Simulation summary

Calculations on Fe5Co4Pd in P4/mmm (-2% biaxial strain in the (001) plane) with vdW-DF-C09 yield a total magnetic moment per atom of 2.1 Bohr magnetons per atom.

With LAK, we obtain for ordered Hf0.5Zr0.5O2 in Cmmm, no. 65 (under uniaxial strain of +3% in the [001] direction, other dimensions fixed) a theoretical bandgap energy of 4.0 eV.

Calculations on Sc2O2S in I4/mmm, no. 139 (keeping the Sc2O2Se lattice) with PBE yield a mean nearest-neighbour distance of 2.296 Å and an average S-site bond length (22 nearest neighbors) of 3.381 Å.

Calculations on Cd4S2SeTe in C2/m with MACE-MPA-0 (machine-learned potential) yield a ΔHf of -0.4 eV atom⁻¹.

Calculations on BiSbSe2Te in R3m, no. 160 with LDA (VWN) (remark: doubtful: the gap is so narrow that the bands may be inverted) yield an effective mass of electrons of 0.11 m_e.

Calculations on ordered HgBr0.5I0.5 in I4mm, no. 107 ((110)-plane biaxial strain: +3%) with PBE0@PBE yield a theoretical bandgap energy of 2.9 eV.

With PBEsol, we obtain for Lu2O2Se in P-3m1, no. 164 (remark: without LO-TO splitting) a highest optical phonon frequency at Γ of 487 cm-1.

Calculations on Ga2AlAs3 in P63mc, no. 186 with r²SCAN+D3(BJ) (remark: doubtful: it includes the strain energy of another functional's geometry) yield a relative energy vs. the P3m1 ordering with 17% heteroatomic pairs of 0.874 meV/atom.

Calculations on a two-dimensional (2D) nanosheet of InSb3Se6 with PBEsol+D3 (remark: doubtful) yield an ionization energy of 5.3 eV.

With LDA, we obtain for Cd6Se5Te in R3, no. 146 a unit-cell parameter a of 7.454 Å, a lattice parameter c of 21.12 Å, a density of 5.866 g/cm^3, a mean nearest-neighbour distance of 2.621 Å, a distance from selenium to the closest atom in its first coordination shell of 2.599 Å and a maximum first-shell bond length around selenium of 2.640 Å.

Calculations on CuCo3 in R-3m, no. 166 with SevenNet-0 (machine-learned potential) yield a lowest ω_opt(Γ) (< 0 if imaginary) of 45.16 cm-1.

With r2SCAN, we obtain for Ru3Ir in P-3m1, no. 164 ((11-20)-plane biaxial strain: -1%) a cell volume per atom of 14 Å3/atom.

Calculations on wurtzite AlAs in P63mc with PBE yield an elastic stiffness coefficient c13 of 31.81 GPa, an elastic stiffness coefficient c33 of 141.0 GPa, an elastic stiffness coefficient c44 of 31.62 GPa, a Poisson's ratio (Voigt–Reuss–Hill average) of 0.261, a hardness (Vickers, empirical estimate) of 5.801 GPa and a longitudinal wave speed cL in a polycrystal of 5.750 km s⁻¹. Experiment gives AlAs (F-43m) a Poisson's ratio of 0.27 and a longitudinal speed of sound of 5.7 km/s (approximate, derived from GaAs/AlAs superlattice line frequencies with elastic model, along growth axis, Raman folded acoustic phonons). Experiment gives AlAs (zincblende, F-43m) a Vickers hardness of 5 GPa.

With r2SCAN, we obtain for Ba2HfPbO6 in P4/mmm, no. 123 (remark: doubtful: it includes the strain energy of another functional's geometry) a ΔHf of -2.8 eV atom⁻¹.

Calculations on ordered YTa0.5Nb0.5O4 in C2, no. 5 ((010)-plane biaxial strain: -2.4%) with PBE (remark: doubtful) yield an effective mass of electrons of 1.88 m_e.

Calculations on ordered PbHf0.5Zr0.5O3 in R3m, no. 160 (+2.4% biaxial (11-20) strain at constant perpendicular cell length) with PBE yield an E(ε) − E(0) of 12.73 meV/atom and a mean in-plane stress (negative in compression) of 5.672 GPa.

With optB88-vdW, we obtain for TaMoS4 in R3m, no. 160 a mean density of states in a window of roughly ±0.2 eV centred on EF of 0.403 states/eV per atom.

With PBEsol, we obtain for perovskite MgCNi3 a mean density of states in a window of roughly ±0.2 eV centred on EF of 0.884 states/eV per atom.

With PBE, we obtain for TmIrNiAs2 in P4/nmm, no. 129 a unit-cell parameter a of 4.064 Å and a lattice parameter c of 10.41 Å.

With rVV10, we obtain for WO3 in Pm-3m, no. 221 (+1.5% biaxial (110) strain at constant perpendicular cell length) (remark: without LO-TO splitting) a highest optical phonon frequency at Γ of 549 cm-1.

Calculations on tetragonal Ta5Si3 with LDA yield a unit-cell parameter a of 6.477 Å, a lattice parameter c of 11.76 Å, a density of 13.32 g/cm^3, a mean nearest-neighbour distance of 2.540 Å, a distance from silicon to the closest atom in its first coordination shell of 2.388 Å and a maximum first-shell bond length around silicon of 2.939 Å. When Ta5Si3 (I4/mcm) is measured, a = 6.516, c = 11.873 Å (experimental value quoted from Jiang and Junru 1988) and the density is 13.06 g/cm³ (given as specific gravity).

With r2SCAN, we obtain for AlCu in Pmmn, no. 59 (+3.6% biaxial (010) strain at constant perpendicular cell length) a theoretical bandgap energy of 0.0 eV. As measured, unstrained AlCu (C2/m) has a band gap of 0 eV (metallic, no gap).

Calculations on Fe2Co3Pt3 in P4mm (on the lattice of Fe2Co3Ni3) with LAK yield a total magnetic moment per atom of 1.6 Bohr magnetons per atom.

With PET-OMAD-S (machine-learned potential), we obtain for Si2As3PO14 in P1, no. 1 ((001)-plane biaxial strain: +2%) an E(ε) − E(0) of 7.362 meV/atom and a mean in-plane stress (negative in compression) of 5.494 GPa.